First-principles data

Mg3CuZn2 (P4/mmm) by r2SCAN+D3(BJ)+SOC => density of states within about 0.2 eV of the Fermi level 0.275 states/eV per atom
Ge2LaPtSi (#107) by r²SCAN => lowest optical phonon at the zone centre (negative if imaginary) 88.37 cm⁻¹
SSb2Zn (#160) by r2SCAN+D3(BJ) => lowest optical phonon at the zone centre (negative if imaginary) 38.65 cm⁻¹
Au2BaO2Se2Sn (#5) by HSE06 => formation energy -1.00 eV per atom
IrPt3 (#123) by HSE06 => density of states within about 0.2 eV of the Fermi level 1.010 states/eV per atom
Fe2RuAl3 (P4/mmm) by PBEsol+SOC => magnetic moment 0.27 μB per atom
CaScAu2Pb2 (P-3m1) by HSE06 => density of states within about 0.2 eV of the Fermi level 0.463 states/eV per atom
trigonal BaSi2 (P-3m1) by HSE06 => volume 25.3 Å³ per atom; vs experiment: volume 25.20 Å³/atom (diffraction)
F4GaIn (#15) by PET-MAD-S 1.6 (machine-learned potential) => bulk modulus 43 GPa
Pb2SeTe (#25), [010] axis strained uniaxially by +0.8% by GGA-PBEsol (remark: without LO-TO splitting) => highest zone-center phonon 85 cm⁻¹
Al5PtTi (#123) by BLYP => density of states within about 0.2 eV of the Fermi level 0.471 states/eV per atom
BaCd2O3 (#164) by PBEsol+D3 => electron effective mass 0.20 electron masses
AgO4VZn (#82) by HSE06 => formation energy -1.74 eV per atom
AlN (Fm-3m) by vdW-DF-C09 => volume 8.5 Å³ per atom; vs experiment: AlN (P63mc): volume 10.43 Å³/atom (diffraction)
La4Zn (I4/mmm) by r²SCAN => lattice constant a 3.791 Å, lattice constant c 22.93 Å, density 6.260 g/cm³, mean distance to the nearest neighbour 3.408 Å, mean distance from La to its 12 nearest neighbours 3.669 Å
LaLuO2 (#166) by GGA-PBEsol => volume 14.5 Å³ per atom
Cd2Mg2S3Se (#1) by r²SCAN => hole mass (harmonic mean over directions) 0.695 m_e, highest zone-centre vibration of the computed cell 356.3 cm⁻¹, energy of mixing from MgCdSe2 and MgCdS2 in the Pc structure 11.35 meV/atom
Al3As2Sb (#44) by r²SCAN (remark: doubtful) => hole mass (harmonic mean over directions) 0.254 m_e
CuInScY (#216) by SevenNet-l3i5 (machine-learned potential) => volume 22.5 Å³ per atom
As2In4NP (#8), at 0.5 gigapascals by r²SCAN => lowest optical phonon at the zone centre (negative if imaginary) 36.00 cm⁻¹
S5SeSn2Zr (#8) by r2SCAN+rVV10 (remark: without LO-TO splitting) => highest zone-center phonon 337 cm⁻¹
Al5In2Sb7 (#119) by GGA-PBEsol (remark: without LO-TO splitting) => highest zone-center phonon 325 cm⁻¹
F4MgRbTl (#107), biaxially strained by +2.4% in the (001) plane by GGA-PBEsol => calculated smallest direct gap 4.274 eV
D019 Fe3Ga, [0001] axis strained uniaxially by -0.8% by HSE06 => density of states within about 0.2 eV of the Fermi level 0.387 states/eV per atom, spin polarisation near the Fermi level -29.41 %, largest spin moment on one atom 3.089 μB; vs experiment: unstrained Fe3Ga (Fm-3m): ordered moment 1.7 μB (for Fe)
SiTiW (#129) by optB88-vdW => density of states within about 0.2 eV of the Fermi level 0.698 states/eV per atom
LiTaO2 (P63/mmc) by r²SCAN (remark: without LO-TO splitting) => highest zone-center phonon 694 cm⁻¹
Ag3Ca6CuMg2 (#107) by r2SCAN+SOC => volume 26.6 Å³ per atom
C2NTaTi2 (#156) by SCAN => volume 10.3 Å³ per atom
CuCrO2 (cuprous chromite) (#63), [100] axis strained uniaxially by +1.5% by LDA => largest spin moment on one atom 2.857 μB; vs experiment: CuCrO2 (R-3m): ordered moment 2.8 μB (for Cr, give or take 0.2, the largest moment of an elliptical helix, at 5 K, by neutron diffraction, on a single crystal)
SiGeO4 (P1) by HSE06 => calculated band gap 6.60 eV
SrMg2H6 (P-31m), -2.25% biaxial strain in the (11-20) plane, other dimensions held by HSE06 => mean distance to the nearest neighbour 1.973 Å, shortest distance from Sr to its first shell of neighbours 2.381 Å, longest distance from Sr to its first shell of neighbours 2.397 Å
AgGaZr6 (#200) by GGA-PBEsol => density of states within about 0.2 eV of the Fermi level 0.913 states/eV per atom, shear modulus (Hill average) 56.91 GPa, Young's modulus (Hill average) 146.0 GPa, elastic constant C11 212.3 GPa, elastic constant C12 61.62 GPa, elastic constant C44 47.11 GPa